We ran PBE+D3 on filled skutterudite Ru₄LaP₁₂ and found that its volume is 15.2 Å³ per atom.
We ran DFT (PBE) on pyrite-type MnTe₂ and found that its volume is 24.2 Å³ per atom. Measurements on it find a volume of 27.89 Å³/atom (diffraction).
When argyrodite-type Ag₇AsS₆ (on the r2SCAN structure) is calculated with HISS, the calculated band gap is 1.92 eV.
We ran OFR2 on rock-salt YbS (Fm3̄m) and found that its TO phonon at Γ is 237 cm⁻¹. Measurements on it find a zone-centre TO phonon of 203 cm⁻¹ (77 K, IR).
We ran DFT (PBEsol) on orthorhombic FeYO₃ (remark: the highest of several in any direction) and found that its LO phonon at Γ is 555 cm⁻¹.
When NaBrO₃ (P2₁3) is calculated with revPBE+D3 (remark: of the electrons alone, at long wavelengths), the refractive index is 1.65 and the birefringence is 0.000. Experimentally, NaBrO3 (P213) has a refractive index of 1.611 (cubic, at 694.3 nm).
When cubic ZrO₂ is calculated with vdW-DF3-opt2, the volume is 11.0 Å³ per atom. As measured, it has a volume of 10.99 Å³/atom (diffraction).
We ran LAK on zinc-blende AlN and found that its TO phonon at Γ is 667 cm⁻¹. In the lab, it shows a zone-centre TO phonon of 655 cm⁻¹ (zincblende).
We ran rev-vdW-DF2 on trirutile CoSb₂O₆ (remark: in its own antiferromagnetic order) and found that its net moment is 0.00 μB per atom.
When trirutile Ta₂CoO₆ is calculated with revPBE+D3 (remark: D3 may have made this false; of the electrons alone, at long wavelengths), the refractive index is 2.56 and the birefringence is 0.0774.
When phenacite-type MoLi₂O₄ is calculated with r2SCAN0, the electronic permittivity is 2.65.
We ran PBE+U on zircon-type VHoO₄ and found that its lattice constant a is 7.162 Å and its lattice constant c is 6.299 Å. In experiments on it, a = 7.121, c = 6.293 Å (diffraction).
When calcite-type FeBO3 (R-3c) is calculated with revPBE+D3 (remark: D3 may have made this false; the highest of several in any direction), the LO phonon at Γ is 1261 cm⁻¹.
When ZB InAs is calculated with r2SCAN+D4, the volume is 28.2 Å³ per atom. In the lab, InAs (F-43m) shows a volume of 27.79 Å³/atom (diffraction).
When PbBrF (P4/nmm) is calculated with revPBE+D3, the energy of formation is -1.67 eV per atom.
We ran PBEsol, Reuss's bound at 300 K, on the crystal relaxed again in that on O'3-NiNaO₂ (C2/m) and found that its bulk modulus is 113 GPa. In the lab, it shows a bulk modulus of 119.6 GPa (monoclinic Jahn-Teller distorted layered, 290 K, high-pressure neutron powder diffraction).
We ran r2SCAN meta-GGA on ZnBa₃Sb₂O₉ (P6₃/mmc) (remark: of the electrons alone, at long wavelengths) and found that its refractive index is 1.99 and its birefringence is 0.0321.
When jamesonite FePb₄Sb₆S₁₄ is calculated with vdW-DF3-opt2, the net moment is 0.00 μB per atom.
When dhcp La is calculated with vdW-DF2, the isotropic shear modulus is 13.8 GPa, the isotropic Young's modulus is 35.3 GPa, the isotropic Poisson's ratio is 0.281, the elastic constant C11 is 46.2 GPa, the elastic constant C12 is 20.5 GPa and the elastic constant C13 is 14.6 GPa. As measured, it has a shear modulus of 14.91 GPa (A3 (hexagonal)), a Young's modulus of 37.7 GPa and a Poisson's ratio of 0.288 (A3 (hexagonal)).
We ran vdW-DF3-opt2 on pyrochlore Ti₂Yb₂O₇ and found that its volume is 11.5 Å³ per atom. Experiment gives it a volume of 11.48 Å³/atom (293 K, diffraction).
When karrooite (MgTi2O5) (Cmcm) is calculated with BEEF-vdW, the bulk modulus is 156 GPa. Experimentally, it has a bulk modulus of 158 GPa (karrooite, pseudobrookite type, disordered cations, isothermal, K' fixed at 4, high-pressure X-ray diffraction).
We ran an optimally tuned hybrid with spin-orbit coupling on CdSiP₂ (I4̄2d) (on the r2SCAN structure) and found that its calculated least direct gap is 2.08 eV. As measured, it has a smallest direct gap of 2.75 eV (chalcopyrite, 300 K, electroreflectance).
When BiTeI (P3m1) (on the r2SCAN+rVV10 structure) is calculated with QSGW, the calculated band gap is 2.02 eV. In experiments on BiTeI (P3m1), the optical gap is 0.46 eV (light polarised E parallel to c, possibly direct transition).
When Tl₃AsSe₃ (R3m) is calculated with HSE06 hybrid DFT, the lattice constant a is 10.129 Å and the lattice constant c is 7.302 Å. In the lab, it shows a = 9.87, c = 7.094 Å (single crystal, single-crystal X-ray diffraction).
When spinel Sc₂ZnS₄ is calculated with revPBE+D3, the lattice constant a is 10.366 Å. When it is measured, a = 10.483 Å (spinel).
When antifluorite K₂S is calculated with optB88-vdW, the volume is 33.2 Å³ per atom. In experiments on K2S (Fm-3m), the volume is 33.65 Å³/atom (diffraction).
When CsDyZnTe3 (Cmcm) (on the r2SCAN+rVV10 structure) is calculated with DD-r2SCANH (remark: 4f levels left out), the calculated band gap is 2.52 eV. Measurements on it find a band gap of 2.12 eV (orthorhombic, approximate).
When Pb₃BiV₃O₁₂ (lead bismuth vanadium oxide) (Cc) is calculated with DFT (PBE), the energy of formation is -1.95 eV per atom.
We ran revPBE on InSb-I and found that its isotropic shear modulus is 19.0 GPa, its isotropic Young's modulus is 48.0 GPa, its isotropic Poisson's ratio is 0.261, its elastic constant C11 is 50.7 GPa, its elastic constant C12 is 24.9 GPa and its elastic constant C13 is 24.9 GPa. In the lab, it shows a shear modulus of 23 GPa (isotropic average), a Young's modulus of 61.9 GPa (zincblende, isotropic polycrystal average), a Poisson's ratio of 0.298 (isotropic average of measured elastic constants), a C11 of 67.2 GPa (ZnS type, single crystal, adiabatic) and a C12 of 36.5 GPa (300 K).
When haydeeite (Cu₃MgO₆H₆Cl₂) is calculated with BEEF-vdW, the calculated band gap is 0.53 eV.
When BaB₆ (barium boride) (Pm3̄m) is calculated with DFT (PBE), the lattice constant a is 4.266 Å. Experiment gives it a = 4.271 Å (CaB6 type, 300 K, X-ray diffraction).
We ran vdW-DF2 on Sr2Bi2O5 (Pnma) and found that its lattice constant a is 14.914 Å, its lattice constant b is 6.340 Å and its lattice constant c is 7.831 Å. In experiments on Sr2Bi2O5 (Pnma), a = 14.293, b = 6.172, c = 7.651 Å (XRD, on the paper's own axes).